BiCrMn6O12 [Cm]
functional: PBE+U
maximum local spin moment: 4.000 μ_B

L21 CrRu₂Si
functional: PBE
remark: not the ground state
net magnetization: 0.5 Bohr magnetons per atom

KRbSn₂I₆ [P4/mmm, No. 123]
functional: r2SCAN
calculated Eg: 0.6 eV

ordered Hf₀.₅Zr₀.₅S₂ [R3̄m, No. 166]
functional: PET-OMat-S (machine-learned potential)
atomic volume: 19 Å^3/atom

Ca₂PH [P3m1, No. 156]
functional: PBE
remark: doubtful
hole effective mass (harmonic mean over directions): 1.721 m0

GaAl2 [P-3m1], +2.4% biaxial strain in the (0001) plane, other dimensions held
functional: PET-OMat-S (machine-learned potential)
strain energy: 7.248 meV atom⁻¹
average in-plane stress (tensile positive): 2.811 GPa

HfPt6Si6 [P6/mmm]
functional: PBE
remark: doubtful: it includes the strain energy of another functional's geometry
E_form: -0.4 eV atom⁻¹

MnP-type NiSi
functional: PBE
mean density of states in a window of roughly ±0.2 eV centred on EF: 0.258 states/eV per atom

Ga2PAs [Pmn21]
functional: PBEsol
atomic volume: 21 Å^3/atom

K₂AgInCl₆ [Fm3̄m, No. 225]
functional: PBEsol
atomic volume: 27 Å^3/atom

LaCu₄Ni [Cmmm, No. 65], biaxial ε∥ = -2%, (001) plane
functional: PBEsol
mean density of states in a window of roughly ±0.2 eV centred on EF: 0.538 states/eV per atom
strain energy: 8.166 meV atom⁻¹
average in-plane stress (tensile positive): -4.452 GPa

NiAg3 [P4/mmm], -1% uniaxial strain along [110]
functional: PBEsol
cell length a: 2.804 Å
c-axis length: 7.622 Å
ρ: 10.60 g/cc
mean nearest-neighbour distance: 2.670 Å
shortest Ni–X distance (X in the first shell): 2.626 Å
maximum first-shell bond length around nickel: 2.804 Å

Bi₂FeAlO₆ [R3, No. 146], +4.5% [11̄00]/[0001] shear strain
functional: HSE06
maximum local spin moment: 4.190 μ_B

Ti₄CoGe₇ [I4̄m2, No. 119]
functional: PBE
atomic volume: 16 Å^3/atom

Au₂Nb₃S₆Te [Amm2, No. 38], constrained to the Ag₂Nb₃S₆Te lattice
functional: LDA
mean density of states in a window of roughly ±0.4 eV centred on EF: 0.387 states/eV per atom

NaCl-type SnSe, biaxial ε∥ = +2%, (001) plane
functional: PET-OMat-S (machine-learned potential)
atomic volume: 29 Å^3/atom
measured: unstrained SnSe (Fm-3m): volume = 27.27 Å³/atom (diffraction)

HfNbTi₂O₈ [P422, No. 89], biaxial ε∥ = -1.6%, (100) plane
functional: PBEsol
remark: doubtful: the cells may differ in a second way, such as a distortion that only some of them made, so their differences needn't come from the stated change
atomic volume: 10 Å^3/atom

ZrVCSn [P3m1, No. 156]
functional: PET-OMat-S (machine-learned potential)
remark: without LO-TO splitting
ω_max(Γ): 704 cm⁻¹

MoReS₄ [P6̄m2, No. 187]
functional: rev-vdW-DF2
E_form: -0.7 eV atom⁻¹

Pb₃SSeTe [Cm, No. 8]
functional: revTPSS
remark: doubtful
electron effective mass: 0.23 m0

In₃AlGaAs₅ [Cm, No. 8], under uniaxial strain of +1% in the [010] direction
functional: PBEsol
cell length a: 21.70 Å
lattice parameter b: 4.223 Å
c-axis length: 5.888 Å
ρ: 5.217 g/cc
mean nearest-neighbour distance: 2.513 Å
shortest Al–X distance (X in the first shell): 2.453 Å

ScInAl₂N₄ [P1, No. 1], ordered P1 structure with 67% unlike-atom pairs
functional: PBEsol
calculated Eg: 2.2 eV

SnGe₂SiO₈ [C2/m, No. 12]
functional: MACE-MPA-0 (machine-learned potential)
VRH shear modulus G: 129.8 GPa
E_Hill: 323.5 GPa

GaBAsSb [R3m, No. 160]
functional: SevenNet-l3i5 (machine-learned potential)
elastic stiffness constant C44: 24.95 GPa
Poisson's ratio (Voigt–Reuss–Hill average): 0.314
empirical Vickers hardness estimate: 4.360 GPa
polycrystalline longitudinal sound velocity: 4.385 km s⁻¹
shear sound speed (polycrystalline): 2.282 km s⁻¹
Debye temperature ΘD from the average sound velocity: 276.7 K